Formula & Space group & Method & Volume [Å³/atom] & measured \\
\hline
TaTiV$_2$Si$_8$ & No. 21 & DFT-PBE & 13.6 & - \\
ordered Pt$_3$Si$_{1.5}$Ge$_{0.5}$ & No. 12 & MACE-MPA-0 (machine-learned potential) & 15.6 & - \\
ordered Ba$_{0.75}$Sr$_{0.25}$ & No. 225 & PET-OMAD-S (machine-learned potential) & 56.2 & - \\
wurtzite InN & P63mc & PET-OMAD-S (machine-learned potential) & 15.5 & volume = 15.39 Å³/atom (diffraction) \\
tetragonal WSi$_2$ & - & DFT-PBE & 13.7 & volume = 13.48 Å³/atom (diffraction) \\
CdBi$_2$O$_6$ & No. 31 & DFT (r2SCAN) & 14.2 & CdBi2O6 (P321): volume = 13.93 Å³/atom (diffraction) \\
ordered Si$_{0.5}$Ge$_{0.5}$O$_2$ & No. 20 & MACE-MPA-0+D3(BJ) (machine-learned potential) & 14.4 & - \\
CsTlF3 & Fm-3m & DFT (LDA) & 20.1 & - \\
BiSbTe$_3$ & No. 11 & PET-OMat-S+D3(BJ) (machine-learned potential) & 32.9 & - \\
Si2GeO6 & C222 & DFT-PBE & 14.9 & - \\
ordered Zn$_{0.75}$Cd$_{0.25}$Te$_{0.5}$Se$_{0.5}$ & No. 42 & PET-MAD-S 1.6 (machine-learned potential) & 27.0 & - \\
cinnabar HgTe & - & SevenNet-l3i5 (machine-learned potential) & 33.2 & HgTe (F-43m): volume = 33.85 Å³/atom (diffraction) \\
ZnSe & - & MACE-MPA-0 (machine-learned potential) & 23.7 & volume = 22.76 Å³/atom (diffraction) \\
ordered Tl$_3$Si$_{0.5}$Ge$_{0.5}$F$_7$ & No. 65 & PET-MAD-S 1.6 (machine-learned potential) & 16.7 & - \\
ordered W$_{0.5}$Mo$_{0.5}$GeSi & No. 12 & DFT-PBE & 14.5 & - \\
LaAc$_3$ & No. 221 & PET-OMat-S (machine-learned potential) & 43.0 & - \\
GaScO3 & Cm & r2SCAN+rVV10 & 11.6 & - \\
InGaN2 & P-4m2 & DFT (LDA) & 13.1 & - \\
ordered Cd$_{0.5}$Zn$_{0.5}$Te & No. 122 & DFT-PBE & 32.7 & - \\
BaSi2 & P4332 & DFT-PBEsol & 24.7 & BaSi2 (P-3m1): volume = 25.20 Å³/atom (diffraction) \\
Ta$_3$Ti & No. 225 & DFT-PBE & 18.0 & - \\
B20 CoGe & No. 198 & PET-OMat-S (machine-learned potential) & 12.5 & - \\
SrPb$_2$Al$_3$Ge$_3$H$_3$ & No. 146 & DFT (r2SCAN) & 19.6 & - \\
MgO & P42/mnm & MACE-MPA-0 (machine-learned potential) & 12.7 & MgO (Fm-3m): volume = 9.34 Å³/atom (diffraction) \\